Within HSE06, zincblende magnesium telluride is found to have a calculated smallest direct band-gap energy Eg,dir of 3.28 eV, a calculated energy gap including spin-orbit interaction of 2.99 eV, a theoretical density of 3.73 g/cc and a formation energy with respect to competing phases of -505 meV per atom. When it is measured, the band gap is 3.5 eV (quoted in the Experimental column of Table 1) and the band gap is 3.6 eV. When MgTe (wurtzite, P63mc) is measured, the density is 3.85 g/cm³.
Within Boltzmann equation in r2SCAN+rVV10, with Mg's mass set to 112.4, MgCd2Se3 [Imm2] (temperature: 300, mass of: Mg, mass: 112.4) is found to have a coherence fraction κC/(κP + κC) at 300 K from r2SCAN BTE calculations with one element's mass modified of 1.44 %, a four-phonon contribution to the total scattering rate of heat-carrying phonons at 300 K with one element's mass modified (BTE, r2SCAN) of 32.2 %, a mean free path Λ50 at which the normalized cumulative κ_lat reaches 0.5 (r²SCAN BTE, one element's mass modified, T = 300 K) of 154.8 nm, a lattice thermal conductivity along the a axis at 300 K from the Boltzmann transport equation in r2SCAN with the atomic mass of one element changed of 7.24 W/(m·K), a phonon thermal conductivity along the b axis at T = 300 K from r²SCAN Boltzmann transport calculations with the mass of one atomic species modified of 6.20 W/(m·K) and a c-axis lattice thermal conductivity at 300 K from the Boltzmann transport equation in r2SCAN with the atomic mass of one element altered of 7.00 W/(m·K).
Within Meep, on r2SCAN, the titanium niobium carbide TiNb2C3 [#12] (gap: HSE06, wavelength: 365, period: 100, width: 30, height: 75) is found to have a WGP ER (λ = 365 nm) of 21.3 dB and a WGP transmittance at 365 nm of 79 %.
Within r2SCAN, the Cu2MgSiTe4(001) surface [#121] is found to have a surface energy σ of 0.32 J m⁻².
NaPb7 [Fm-3m] was studied in r2SCAN, where its V/N equals 30.3 Å³/atom.
Within r2SCAN+rVV10, intermetallic Sr2PdHg [#11] is found to have a G of 16 GPa and a Young's modulus E of 42 GPa.
the sodium cobalt manganese oxide Na3Co3MnO8 [#166] was studied in Boltzmann equation in r2SCAN+U, where its proportion of κ_lat due to intermode phonon tunnelling at 300 K (Boltzmann transport, r²SCAN+U) equals 4.00 % and its r2SCAN+U average phonon linewidth-to-frequency ratio at 300 K equals 1.0 %.
Within r2SCAN, TiMnSn4 [P6222] is found to have a ΔHf of -0.11 eV atom⁻¹.